DFT results

SevenNet-0 (machine-learned potential) gives Hf$_2$Ti$_3$N$_4$ (P$\bar{3}$m1) a C$_{44}$ of 74.88 GPa, a polycrystalline Poisson's ratio ν (Hill average) of 0.314, an aggregate compressional wave velocity V$_P$ of 5.772 km s⁻¹, an aggregate shear-wave velocity V$_S$ of 3.007 km s⁻¹ and a Debye temperature from elastic wave velocities of 444.2 K.

PET-MAD-S 1.6 (machine-learned potential) gives RuPb$_2$ (I4/mcm) (pressurized to 3 GPa) (remark: without LO-TO splitting) a maximum zone-center phonon frequency (no LO-TO splitting) of 178 cm⁻¹.

rVV10 gives Bi$_3$InS$_6$ (R3m) an average volume per atom of 25.9 Å³/atom.

WC predicts that Pd$_4$SnBi (F$\bar{4}$3m) has a lowest zone-center optical phonon frequency (negative if imaginary) of -91.77 cm⁻¹.

optB86b-vdW gives CuAsTe (P$\bar{3}$m1) a calculated bandgap of 0.00 eV.

r2SCAN meta-GGA predicts that CsRbAuBi (Ama2) (remark: without LO-TO splitting) has a maximum zone-center phonon frequency (no LO-TO splitting) of 146 cm⁻¹.

optB88-vdW gives YCuSnSe2S (Cc) (remark: doubtful: it includes the strain energy of another functional's geometry) a heat of formation of -1.08 eV/atom.

MS2 gives Sn$_2$SiGe$_4$C (Cm) a DOS near E$_F$ (about ±0.4 eV) of 0.154 states/eV per atom.

DFT (PBEsol) gives HfAgIn (P6$_3$/mmc) a C$_{33}$ of 181.6 GPa, a C$_{44}$ of 50.27 GPa, a free-carrier plasma energy averaged over all directions of 4.809 eV, an unscreened plasma energy in the basal plane of 3.150 eV, an ω$_p$ ∥ c of 7.040 eV and a ρ$_{0λ}$ averaged over transport directions of 10.70 10⁻¹⁶ Ω m².

HSE06 hybrid DFT predicts that YAuTe$_2$ (R$\bar{3}$m) has a calculated minimum direct band gap of 2.235 eV.

r2SCAN meta-GGA gives Ge$_2$SiC (P$\bar{4}$m2) (uniaxial [110] strain of +1.5%) an average volume per atom of 16.5 Å³/atom.

HISS+SOC gives Pb6S5Se (C2/m) a calculated minimum direct band gap of 0.319 eV.

B1WC predicts that W2S3Te (P3m1) (-2% uniaxial strain along [11-20]) has a calculated bandgap of 1.30 eV.

HSE06 hybrid DFT gives Na$_2$LaTlI$_6$ (R3) (pressurized to 2 GPa) a calculated bandgap of 3.67 eV.

r2SCAN meta-GGA gives MnP-type NiSi ((001) in-plane biaxial strain of +3%) an EPC constant λ of 0.233 and an electron mean free path λ (300 K) of 14.07 nm.

LAK predicts that VRhGe (F$\bar{4}$3m) has an average volume per atom of 16.5 Å³/atom.

HSE06 hybrid DFT gives TiNb2Al9 (Fmmm) a DOS near E$_F$ (about ±0.4 eV) of 0.225 states/eV per atom.

r2SCAN meta-GGA predicts that Pb$_4$MgSe$_5$ (R$\bar{3}$m) has a directionally averaged hole effective mass (harmonic mean) of 0.163 m_0.

r2SCAN meta-GGA gives AlB2N3 (P3m1) (at 5 GPa) a lowest zone-center optical phonon frequency (negative if imaginary) of 246.4 cm⁻¹, a direction-averaged lattice contribution to the thermal conductivity at room temperature of 129.3 W/m-K, an in-plane (⊥ c) lattice thermal conductivity at room temperature of 144.8 W/m-K, a c-axis phonon thermal conductivity κ$_{ph}$ at room temperature of 98.36 W/m-K and an isotopically pure lattice thermal conductivity κ$_{pure}$ at room temperature, averaged over x, y and z of 139.2 W/m-K.

HISS predicts that InGa2N2As (P3m1) (+3.6% biaxial strain in the (10-10) plane) has an average volume per atom of 16.6 Å³/atom.

r²SCAN+D3(BJ)-ATM gives TaNbO$_2$I$_6$ (Cm) (remark: doubtful) a directionally averaged hole effective mass (harmonic mean) of 0.851 m_0.

DFT (PBEsol) predicts that rock salt MgSe (Fm$\bar{3}$m) ((110) in-plane biaxial strain of +3%) (remark: without LO-TO splitting) has a maximum zone-center phonon frequency (no LO-TO splitting) of 179 cm⁻¹.

DFT (PBEsol) gives CdHgZn$_2$Se$_4$ (P3m1) a heat of formation of -0.50 eV/atom.

HSE06 hybrid DFT gives Ge$_3$Se$_4$O$_2$ (P1) a highest Γ-point phonon frequency of the simulation cell of 814.2 cm⁻¹ and a formation energy referenced to the P3121 phases of GeO$_2$ and GeSe$_2$ of 81.99 meV atom⁻¹.

HSE06 hybrid DFT predicts that OsPdAs (F$\bar{4}$3m) has an average volume per atom of 15.7 Å³/atom.

SOGGA predicts that Nb$_2$ZrC$_3$ (Immm) has a calculated bandgap of 0.00 eV.

optB86b-vdW+SOC gives Mn$_2$CoAl (F$\bar{4}$3m) a largest atomic spin magnetic moment of 2.969 μB and a largest absolute orbital contribution to an atom's magnetic moment of 0.064 μB.

r2SCAN meta-GGA predicts that SnO (P2$_1$3) has an average volume per atom of 18.2 Å³/atom. Experimentally, SnO (P4/nmm) has a volume of 18.13 Å³/atom (296 K, diffraction).

DFT (PBEsol) predicts that Rb$_2$Cd$_2$OSe$_2$ (C2/m) has an average electron effective mass of 0.19 m_0.

rev-vdW-DF2 gives Zr$_2$CO (P4/mmm) a heat of formation of -1.89 eV/atom.

optB88-vdW gives LaYMo$_2$N$_6$ (Amm2) (-2.25% (010) biaxial strain, out-of-plane dimension fixed) a calculated bandgap of 0.69 eV.

HISS predicts that NbAg4 (I4/m) has a DOS near E$_F$ (about ±0.2 eV) of 0.611 states/eV per atom.